| Formula | Symmetry | experimental value | Method | Cell volume per atom [A^3/atom] |
|---|---|---|---|---|
| tantalum dioxide | P-3m1, trigonal | TaO2 (I41/a): volume 11.31 Å³/atom (diffraction) | rVV10 | 12.8 |